With r2SCAN, we obtain for triclinic Li₈AgTa₇O₂₄ (No. 1) (remark: the magnetic order is undecided) a max. atomic moment of 0.56 Bohr magnetons, a saturation magnetisation μ_0M_s of 0.06 T and a min(E_non-FM) − EFM of 0.0 meV per magnetic atom. With r2SCAN+U, we obtain for orthorhombic CaCoGeO₄ (No. 62) (remark: the magnetic order is undecided) a max. atomic moment of 2.64 Bohr magnetons, a saturation magnetisation μ_0M_s of 0.39 T and a min(E_non-FM) − EFM of 0.0 meV per magnetic atom. Calculations on tetragonal Pd₂MnAl (No. 139) with PBEsol (remark: the magnetic order is undecided) yield a max. atomic moment of 3.72 Bohr magnetons, a saturation magnetisation μ_0M_s of 0.00 T, an unsigned degree of spin polarisation at EF of 0.00 % and a min(E_non-FM) − EFM of -3 meV per magnetic atom. As measured, Pd2MnAl (phase not stated) has an ordered moment of 4.4 μB (for Mn, disordered, neutron diffraction). Calculations on tetragonal PrCo₂P₂ (No. 139) with r2SCAN (remark: 4f moments left out) yield a max. atomic moment of 0.84 Bohr magnetons, a saturation magnetisation μ_0M_s of 0.26 T, an unsigned degree of spin polarisation at EF of 10 % and a min(E_non-FM) − EFM of 6 meV per magnetic atom. Experimentally, it has an ordered moment of 3.08 μB (for Pr, 1.6 K, neutron powder diffraction). With r2SCAN, we obtain for monoclinic Mn₄FeGa (No. 12) a max. atomic moment of 3.43 Bohr magnetons, a saturation magnetisation μ_0M_s of 0.00 T, an unsigned degree of spin polarisation at EF of 0.00 % and a min(E_non-FM) − EFM of -170 meV per magnetic atom. Calculations on rhombohedral LiZn₇Ni₈O₁₆ (No. 166) with r2SCAN+U (remark: the magnetic order is undecided) yield a max. atomic moment of 1.65 Bohr magnetons, a saturation magnetisation μ_0M_s of 0.59 T and an unsigned degree of spin polarisation at EF of 100 %. Calculations on triclinic Ag₈Mg₃PtGa₄F₂₈ (No. 1) with r2SCAN yield a max. atomic moment of 1.32 Bohr magnetons, a saturation magnetisation μ_0M_s of 0.00 T and a min(E_non-FM) − EFM of -2 meV per magnetic atom. Calculations on triclinic V₂Si₂O₇ (No. 2) with r2SCAN+U yield a max. atomic moment of 1.55 Bohr magnetons, a saturation magnetisation μ_0M_s of 0.00 T and a min(E_non-FM) − EFM of -4 meV per magnetic atom. Calculations on MnSn15O32 (Fmmm) with r2SCANh (remark: the magnetic order is undecided) yield a max. atomic moment of 2.66 Bohr magnetons and a saturation magnetisation μ_0M_s of 0.06 T. With r2SCAN+rVV10, we obtain for Cu4MnSe4 (I-42m) a max. atomic moment of 3.74 Bohr magnetons, a saturation magnetisation μ_0M_s of 0.22 T, an unsigned degree of spin polarisation at EF of 49 % and a min(E_non-FM) − EFM of 24 meV per magnetic atom. With r2SCAN, we obtain for tetragonal BaLa₂Fe₂O₇ (No. 139) a max. atomic moment of 3.72 Bohr magnetons, a saturation magnetisation μ_0M_s of 0.00 T and a min(E_non-FM) − EFM of -339 meV per magnetic atom. With r2SCAN, we obtain for trigonal Ti₃NbIn₂N₂ (No. 156) (remark: the magnetic order is undecided) a max. atomic moment of 0.06 Bohr magnetons, a saturation magnetisation μ_0M_s of 0.01 T, an unsigned degree of spin polarisation at EF of 1 % and a min(E_non-FM) − EFM of 1 meV per magnetic atom. With r2SCAN+U+rVV10, we obtain for Ni3(PO4)2·8H2O (C2/m) a max. atomic moment of 1.73 Bohr magnetons, a saturation magnetisation μ_0M_s of 0.00 T and a min(E_non-FM) − EFM of -2 meV per magnetic atom. Calculations on Bi11CrF36 (C2) with PBEsol (remark: the magnetic order is undecided) yield a max. atomic moment of 2.24 Bohr magnetons, a saturation magnetisation μ_0M_s of 0.06 T and a min(E_non-FM) − EFM of 0.0 meV per magnetic atom. Calculations on tetragonal CrTaO₄ (No. 109) with r2SCAN (remark: the magnetic order is undecided) yield a max. atomic moment of 2.42 Bohr magnetons, a saturation magnetisation μ_0M_s of 0.54 T and a min(E_non-FM) − EFM of -3 meV per magnetic atom. Calculations on La2FeGaO6 (P21/c) with r2SCAN+U yield a max. atomic moment of 3.99 Bohr magnetons, a saturation magnetisation μ_0M_s of 0.00 T and a min(E_non-FM) − EFM of -21 meV per magnetic atom. Calculations on monoclinic Ni₇Pt₅ (No. 3) with r2SCAN yield a max. atomic moment of 0.99 Bohr magnetons, a saturation magnetisation μ_0M_s of 0.56 T, an unsigned degree of spin polarisation at EF of 63 % and a min(E_non-FM) − EFM of 40 meV per magnetic atom. With HSE06, we obtain for monoclinic Mg₄ZnAl₃Cr₄S₁₆ (No. 10) (remark: the magnetic order is undecided) a max. atomic moment of 2.83 Bohr magnetons, a saturation magnetisation μ_0M_s of 0.00 T and a min(E_non-FM) − EFM of -2 meV per magnetic atom. Calculations on orthorhombic LiCoN (No. 62) with r2SCAN yield a max. atomic moment of 1.39 Bohr magnetons, a saturation magnetisation μ_0M_s of 0.00 T and a min(E_non-FM) − EFM of -55 meV per magnetic atom. Calculations on tetragonal Bi₃₁FeO₃₂Se₁₆ (No. 99) with r2SCAN (remark: the magnetic order is undecided) yield a max. atomic moment of 3.71 Bohr magnetons, a saturation magnetisation μ_0M_s of 0.04 T and a min(E_non-FM) − EFM of 0.0 meV per magnetic atom. Calculations on tetragonal MnFePd₆ (No. 123) with r2SCAN yield a max. atomic moment of 4.14 Bohr magnetons, a saturation magnetisation μ_0M_s of 0.93 T, an unsigned degree of spin polarisation at EF of 45 % and a min(E_non-FM) − EFM of 67 meV per magnetic atom. With r2SCAN, we obtain for triclinic Fe₅(PO₄)₄ (No. 2) a max. atomic moment of 3.65 Bohr magnetons, a saturation magnetisation μ_0M_s of 0.00 T and a min(E_non-FM) − EFM of -11 meV per magnetic atom. With r2SCAN, we obtain for tetragonal Cu₆TiO₈ (No. 97) a max. atomic moment of 0.53 Bohr magnetons, a saturation magnetisation μ_0M_s of 0.00 T and a min(E_non-FM) − EFM of -90 meV per magnetic atom. Calculations on orthorhombic Gd(CN₂)F (No. 63) with r2SCAN yield a max. atomic moment of 6.88 Bohr magnetons, a saturation magnetisation μ_0M_s of 0.00 T and a min(E_non-FM) − EFM of -1 meV per magnetic atom. With r2SCAN, we obtain for monoclinic RhZr₃₂Te₃₁ (No. 8) (remark: the magnetic order is undecided) a max. atomic moment of 0.26 Bohr magnetons, a saturation magnetisation μ_0M_s of 0.00 T, an unsigned degree of spin polarisation at EF of 8 % and a min(E_non-FM) − EFM of -1 meV per magnetic atom. Calculations on rhombohedral TiZn₄ (No. 166) with r2SCAN yield a max. atomic moment of 0.66 Bohr magnetons, a saturation magnetisation μ_0M_s of 0.00 T, an unsigned degree of spin polarisation at EF of 0.00 % and a min(E_non-FM) − EFM of -12.3 meV per magnetic atom. With r2SCAN+rVV10, we obtain for Eu2Zn2P3 (C2/m) a max. atomic moment of 6.78 Bohr magnetons, a saturation magnetisation μ_0M_s of 1.14 T, an unsigned degree of spin polarisation at EF of 61 % and a min(E_non-FM) − EFM of 6 meV per magnetic atom. With r2SCAN, we obtain for Sr5Tl3 (I4/mcm) a max. atomic moment of 0.20 Bohr magnetons, a saturation magnetisation μ_0M_s of 0.00 T, an unsigned degree of spin polarisation at EF of 0.00 % and a min(E_non-FM) − EFM of -8 meV per magnetic atom. Calculations on hexagonal Gd₂FeNi (No. 194) with r2SCAN yield a max. atomic moment of 7.41 Bohr magnetons, a saturation magnetisation μ_0M_s of 1.65 T, an unsigned degree of spin polarisation at EF of 13 % and a min(E_non-FM) − EFM of -69 meV per magnetic atom. With r2SCANh, we obtain for ilmenite-type MnSnO₃ a max. atomic moment of 4.20 Bohr magnetons, a saturation magnetisation μ_0M_s of 0.00 T and a min(E_non-FM) − EFM of -15 meV per magnetic atom. With r2SCAN+U, we obtain for triclinic W₇Sb(P₂O₇)₈ (No. 2) (remark: the magnetic order is undecided) a max. atomic moment of 0.98 Bohr magnetons, a saturation magnetisation μ_0M_s of 0.10 T and a min(E_non-FM) − EFM of 0.0 meV per magnetic atom. Calculations on monoclinic CaPr₇Nb₈O₃₂ (No. 5) with r2SCAN (remark: 4f moments left out; the magnetic order is undecided) yield a max. atomic moment of 0.06 Bohr magnetons and a saturation magnetisation μ_0M_s of 0.01 T.